DFT results

MACE-MPA-0 (machine-learned potential) gives W3Mo5N8 (space group P-6m2, #187) a cell volume per atom of 9.9 Å³ per atom. revPBE predicts that GaSc3N4 (space group P-6m2, #187) has a cell volume per atom of 13.3 Å³ per atom. PBEsol predicts that In4PAs2Sb (space group Pm) has a cell volume per atom of 29.1 Å³ per atom. PET-OMAD-S (machine-learned potential) gives silver metavanadate (AgVO3) (space group C2/c, #15) a cell volume per atom of 14.3 Å³ per atom. Experiment gives it a volume of 14.08 Å³/atom (diffraction). MACE-MPA-0 (machine-learned potential) predicts that CuPt-ordered GaInAs2 has a cell volume per atom of 26.8 Å³ per atom. PBEsol gives TaVN2 (space group P3m1, #156) a cell volume per atom of 11.6 Å³ per atom. PBE predicts that Ba2SrHfTi2O9 (space group Cmmm, #65) (+2% (001) biaxial strain) has a cell volume per atom of 13.7 Å³ per atom. PBE predicts that CsLiSO (space group P3m1, #156) has a cell volume per atom of 26.2 Å³ per atom.